DFT results

[PBEsol] HfWGe2Si2 (space group P4mm): ΔEf = -0.33 eV/atom
[rev-vdW-DF2] ordered Sn0.4Si0.4Ge0.2 (space group R3m): ΔEf = 0.13 eV/atom
[HISS] ZrAgGa (space group I4mm): DOS within ~0.2 eV of EF = 0.298 states/eV per atom, mean Fermi speed = 6.675 10⁵ m/s
[PBEsol] CsAlBiH (space group P3m1) (remark: without LO-TO splitting): ω_max(Γ) = 1583 cm-1
[LAK] KMg4SbBi2 (space group P4/mmm), uniaxial strain ∥ [001]: +2.4%: atomic volume = 32.9 Å³/atom
[MACE-MPA-0 (machine-learned potential)] tetragonal Cu3AsS4, uniaxial strain ∥ [100]: +2% (remark: without LO-TO splitting): ω_max(Γ) = 286 cm-1
[optPBE-vdW] Se2S (space group C2) (remark: doubtful: it relaxed to a cell whose proportions differ from the given one's by over 8%; without LO-TO splitting): ω_max(Γ) = 304 cm-1
[PBEsol] CoAlO3 (space group R-3), same cell size and shape as TiAlO3 (remark: without LO-TO splitting): ω_max(Γ) = 608 cm-1
[LDA] WV3N4 (space group Pmm2), same cell size and shape as WMo3N4: DOS within ~0.2 eV of EF = 0.439 states/eV per atom
[AM05] Cu2As (space group Fm-3m): ΔEf = 0.07 eV/atom
[LDA] ScNiAl2 (space group Cmcm): DOS within ~0.2 eV of EF = 0.437 states/eV per atom
[PBEsol] Cu3TaSe3Te (space group R3m): average ε∞ = 8.151, directionally averaged long-wavelength refractive index = 2.855
[SOGGA] Ba2LaAsO6 (space group Fm-3m): calculated Eg (direct) = 3.911 eV
[r²SCAN] TaZnNi (space group P63/mmc): basal-plane ρe-ph at 300 K = 52.12 μΩ·cm, c-axis electron-phonon resistivity at 300 K = 18.86 μΩ·cm, dimensionless electron–phonon coupling λel-ph = 0.517, electron mean free path at 300 K = 4.477 nm
[r²SCAN] Pb3Ge2Se2Te3 (space group Imm2), same cell size and shape as Pb3Sn2Se2Te3 (remark: without LO-TO splitting): ω_max(Γ) = 160 cm-1
[SG4] Sc2PbSnO6 (space group R3): minimum optical phonon frequency ω_min at the Γ point (imaginary modes negative) = 79.65 cm-1, average ε∞ = 5.476, directionally averaged long-wavelength refractive index = 2.340, birefringence (ne − no) = -0.058
[SCAN+rVV10] rucklidgeite (PbBi2Te4) (space group R-3m): ΔEf = -0.21 eV/atom; vs expt.: formation enthalpy = -150 kJ/mol
[RPA@r2SCAN] NbV2Mn3Al6 (space group Imm2): ΔEf = -0.26 eV/atom
[PBEsol] LaAlPAs (space group R3m), on the lattice of TlAlPAs: minimum optical phonon frequency ω_min at the Γ point (imaginary modes negative) = -57.60 cm-1
[PET-MAD-S 1.6 (machine-learned potential)] Si4GeC3 (space group P-43m), -1.6% isotropic strain within the (001) plane: energy relative to the unstrained structure = 6.957 meV per atom, mean in-plane normal stress in the tension-positive convention = -5.584 GPa
[HSE06] RbCdP (space group P63/mmc), on the lattice of KCdP: calculated Eg (direct) = 1.096 eV
[r²SCAN] Cs2TeI4Cl2 (space group I4/mmm): ρ = 4.195 g/cm³, average distance from each atom to its closest neighbor = 3.068 Å, lattice parameter a = 8.273 Å, c-axis length = 11.24 Å, mean nearest-neighbour distance of I = 2.957 Å, mean nearest-neighbour distance of Cl = 2.556 Å
[MACE-MPA-0 (machine-learned potential)] Sr2PdCuP2 (space group P-6m2): ΔEf = -0.91 eV/atom
[SevenNet-0 (machine-learned potential)] Ga2S3 (space group R-3c): atomic volume = 19.0 Å³/atom; vs expt.: Ga2S3 (Cc): volume = 21.34 Å³/atom (294 K, diffraction)